| Formula | Symmetry | Case | experiment | Functional | Remark | Result |
|---|---|---|---|---|---|---|
| BiCoS | P213 | (210) surface, no spin | - | r2SCAN+rVV10 | - | ionization energy 4.64 eV |
| K2LiAgP2O7 | C2221 | - | - | DFT (r2SCAN) | - | density ρ 3.45 g/cm3; energy above the convex hull of competing phases 34 meV/atom; cohesive energy (E_coh) 4.71 eV atom⁻¹ |
| LiOH | No. 129 | - | volume 9.08 Å³/atom (diffraction) | r2SCAN+D4 | - | V/N 8.6 A^3/atom |
| lanthanum niobium oxide (La₅Nb₂O₁₂) | No. 12 | - | - | DFT (r2SCAN) | - | elongation of the crystal's equilibrium form 1.48; Wulff shape flatness 1.15; surface area fraction of the dominant form on the equilibrium crystal shape 52 %; area-averaged γ of the equilibrium crystal shape (ECS) 0.85 J/m²; energy of formation for a particle 5 nanometres in size -3.406 eV atom⁻¹; sphericity (Wulff construction) 0.88 |
| cesium tantalum oxide (CsTa₂O₂) | No. 139 | - | - | DFT (r2SCAN) | - | density ρ 9.37 g/cm3; energy above the convex hull of competing phases 946 meV/atom; cohesive energy (E_coh) 5.44 eV atom⁻¹; N(EF) 0.17 per eV per atom |
| gold chromium sulfide (AuCrS₂) | No. 166 | - | - | r2SCAN+rVV10 | - | modulus of rigidity 32 GPa; modulus of elasticity 86 GPa |
| copper platinum oxide (CuPt₂O₃) | No. 66 | - | - | DFT (r2SCAN) | - | enthalpy of formation -0.59 eV atom⁻¹ |
| magnesium vanadium carbide (Mg₂V₂C) | No. 164 | (0001) surface | - | DFT (LDA) | - | specific surface energy 0.83 J/m² |
| AgAlF6 | R-3 | - | - | DFT (r2SCAN) | - | bulk modulus K 47 GPa |
| intermetallic YbAl₃ | No. 194 | - | - | DFT (r2SCAN) | - | area-averaged γ of the equilibrium crystal shape (ECS) 1.25 J/m²; surface area fraction of the dominant form on the equilibrium crystal shape 45 %; Wulff shape flatness 1; elongation of the crystal's equilibrium form 1.13; sphericity (Wulff construction) 0.95; energy of formation for a particle 5 nanometres in size -0.193 eV atom⁻¹ |
| La5Y3O12 | I212121 | O vacancy | - | r2SCAN, against HSE06's band edges | - | oxygen-vacancy donor ionization energy (EC − ED) 0.71 eV; trap depth of the deepest defect level, relative to the nearest band edge 1.76 eV |
| Cu29O16 | R-3m | - | - | DFT (r2SCAN) | the magnetic order is undecided | total magnetic moment per atom 0.04 Bohr magnetons per atom |
| NiAs-type PtSn(112̄0) | - | - | - | DFT (PBEsol) | - | E_vac − EF 4.65 eV |
| Li₃Ta₈Ir₈Al₃Sn₅ | No. 25 | - | - | a fit to the RPA's screening (on r2SCAN's bands) | - | screening parameter 1.40 Å⁻¹ |
| Pa₂CBr | No. 166 | - | - | r2SCAN+rVV10 | - | V/N 19.7 A^3/atom |
| orthorhombic Gd₂TiO₅ | - | - | - | hybrid DFT (HSE06) | the magnetic order is undecided | total magnetic moment per atom 0.00 Bohr magnetons per atom |
| calcium vanadium oxide (Ca₂V₂O₇) | No. 2 | - | - | DFT (r2SCAN) | - | bulk modulus K 76 GPa |
| gold indium aluminum sulfide (Au₁₇InAl₁₈S₃₆) | No. 38 | - | - | B3LYP | - | enthalpy of formation -0.92 eV atom⁻¹ |
| iridium platinum germanide (Ir₂PtGe₇) | No. 139 | - | - | DFT (r2SCAN) | - | modulus of rigidity 57 GPa; modulus of elasticity 150 GPa |
| Rb3YIrO6 | R-3c | - | - | DFT (r2SCAN) | - | modulus of rigidity 28 GPa; modulus of elasticity 72 GPa |
| corundum-type Mg₄Nb₂O₉ | - | - | - | DFT (r2SCAN) | - | energy gain on self-trapping of an excess electron 0.58 eV; energy of the self-trapped electron level below the conduction band edge 1.70 eV; depth of the self-trapped electron level on Nb 1.70 eV |
| intermetallic TaIr₄Ga₃ | No. 139 | - | - | DFT (PBEsol) | - | total magnetic moment per atom 0.00 Bohr magnetons per atom |
| rhodium tungsten oxide (Rh₂W₃O₁₂) | No. 60 | - | - | r2SCAN+U | - | bulk modulus K 43 GPa |
| Sr₄GeTe₂ | No. 122 | - | - | r2SCAN+rVV10 | - | modulus of rigidity 21 GPa; modulus of elasticity 53 GPa |